{"compound": "orthorhombic cadmium manganese vanadium oxide Cd2MnVO6", "space_group": "Cmcm", "method": "PBE+U", "highest spin moment of any atom [μB]": 1.880}
{"compound": "tetragonal zirconium titanium selenide ZrTiSe4", "space_group": "P-4m2", "method": "SevenNet-l3i5 (machine-learned potential)", "cell volume per atom [A^3/atom]": 23.3, "observed": "ZrTiSe4 (P2/m): volume = 23.13 Å³/atom (diffraction)"}
{"compound": "hexagonal MoSSe", "space_group": "P-6m2", "system": "+2% biaxial strain in the (0001) plane", "method": "PET-OMAD-S+D3(BJ) (machine-learned potential)", "cell volume per atom [A^3/atom]": 17.9}
{"compound": "rhombohedral GaTlSeTe", "space_group": "R3m", "system": "+1.2% shear strain between [1-100] and [0001]", "method": "PBE+D4", "remark": "doubtful: the cell may not be fully relaxed", "total energy per atom referenced to zero strain [meV per atom]": 0.212, "shear stress component [GPa]": 0.194}